| Formula | Space group | System | expt. | Method | Remark | Result |
|---|---|---|---|---|---|---|
| NaBH4 (sodium tetrahydridoborate) | P42/nmc, #137 | geometry optimized with r2SCAN | bulk modulus = 22.2 GPa (tetragonal) | RPA | on PBEsol's orbitals, and not r²SCAN's | bulk modulus 22 GPa |
| Mn5Si3O12 garnet | - | - | - | RPBE | - | spin moment of Mn 4.35 μB |
| Ba(IO3)2·H2O | C2/c | - | formation enthalpy = -1322 kJ/mol for BaH2I2O7 (compiled standard thermodynamic table) | BEEF-vdW | - | energy of formation -1.1 eV/atom |
| V5Ge3 | I4/mcm, #140 | - | V5Ge3 (P63/mcm): volume = 14.23 Å³/atom (diffraction) | r²SCAN | - | volume 14 Å³/atom |
| alpha-dimanganese silicate | - | - | volume = 11.62 Å³/atom (diffraction) | optB88-vdW | - | volume 12 Å³/atom |
| AgGaTe2 (silver gallium ditelluride) | I-42d, #122 | - | - | BEEF-vdW | without LO-TO splitting | top optical phonon 186 cm-1 |
| Gd2CuO4 (gadolinium copper oxide) | I4/mmm, #139 | - | - | HSEsol | - | energy of formation -2.8 eV/atom |
| Co3Lu | R-3m, #166 | - | a = 4.955, c = 24.101 Å (PuNi3 type, X-ray diffraction) | PBEsol | - | lattice constant a 4.842 Å; lattice constant c 23.738 Å |
| CdCl2-type nickelous iodide | R-3m, #166 | - | formation enthalpy = -96.65 kJ/mol, or -0.3339 eV/atom (298 K) | vdW-DF2 | - | energy of formation -0.2 eV/atom |
| SnTl2S3 | C2/m, #12 | geometry: r2SCAN-rVV10 | band gap = 1.44 eV (monoclinic) | G0W0 from PBE | - | computed least direct gap 1.71 eV |
| Ag4V2O7 | Pbca | - | - | B3LYP | it relaxed far from the starting structure | energy of formation -1.6 eV/atom |
| Co2VGa | Fm-3m | - | - | MS2 | - | spin moment of Co 0.97 μB; spin moment of V 0.19 μB |
| Li6Rb5B11O22 | C2, #5 | geometry optimized with r2SCAN | - | QSGW | - | computed least direct gap 9.67 eV |
| rocksalt strontium monoxide | Fm-3m, #225 | - | volume = 17.01 Å³/atom (diffraction) | revPBE+D3 | - | volume 17 Å³/atom |
| cubic strontium dichloride | - | - | zone-centre TO phonon = 148 cm⁻¹ (fluorite, 298 K) | revPBE | - | TO phonon at Γ 111 cm⁻¹ |
| BaIrO3 (barium iridium trioxide) | Pm-3m, #221 | - | - | revPBE | - | spin moment of Ir 0.00 μB |
| Sn2ZnNa2S6 | Fdd2, #43 | - | - | optB86b-vdW | - | energy of formation -0.7 eV/atom |
| BaV6O11 | P63/mmc | - | - | LDA | - | elastic constant C33 325 GPa; elastic constant C44 111 GPa; elastic constant C66 106 GPa |
| La5Ge3 | P63/mcm, #193 | - | - | PBE+D3 | - | net moment 0.0 μB/atom |
| MnP-type palladium monogermanide | Pnma, #62 | - | volume = 15.75 Å³/atom (diffraction) | r²SCAN | - | volume 16 Å³/atom |
| BaNaP3O9 | P212121, #19 | - | a = 5.785, b = 11.055, c = 12.278 Å (diffraction, on the paper's own axes) | AM05 | - | lattice constant a 5.877 Å; lattice constant b 11.174 Å; lattice constant c 12.403 Å |
| perovskite potassium trifluorocuprate(II) | I4/mcm, #140 | - | - | r2SCAN+U | in its own antiferromagnetic order | net moment 0.0 μB/atom |
| hauerite (MnS2) | Pa-3 | - | - | PBE0 | - | isotropic shear modulus 36.8 GPa; isotropic Young's modulus 93.3 GPa; isotropic Poisson's ratio 0.267; elastic constant C11 118 GPa; elastic constant C12 40.8 GPa; elastic constant C13 40.8 GPa |
| PdZr | Cmcm, #63 | - | - | PBE0 | - | lattice constant a 3.319 Å; lattice constant b 10.464 Å; lattice constant c 4.353 Å |
| sursassite (Mn2Al3Si3O14H3) | - | - | - | r²SCAN | - | lattice constant a 8.644 Å; lattice constant b 5.746 Å; lattice constant c 9.684 Å; cell angle β 109.17 degrees |
| CsMnBr3 (caesium manganese bromide) | P63/mmc, #194 | - | - | HSEsol | - | computed band gap 4.7 eV |
| CuCd(SeO3)2 | P21/c | - | - | HSEsol | - | computed band gap 3.9 eV |
| rutile zinc(II) fluoride | - | - | - | r2SCAN+D3 | - | highest phonon at Γ with LO-TO splitting 528 cm⁻¹ |
| monoclinic Li2ZrO3 | C2/c | - | - | BEEF-vdW | - | volume 10 Å³/atom |
| InYBa2Te5 | Cmc21, #36 | - | - | revPBE | - | energy of formation -1.3 eV/atom |
| Cd12Ge17B8O58 | P-4, #81 | geometry optimized with r2SCAN | Cd12Ge17B8O58 (phase not stated): band gap = 4.27 eV (powder) | TASK | - | computed band gap 3.7 eV |
| tetragonal yttrium(III) phosphate | - | geometry optimized with r2SCAN | optical gap = 8.55 eV (powder, 7 K, exciton peak in VUV luminescence excitation spectrum) | evGW0 | - | computed band gap 9.6 eV |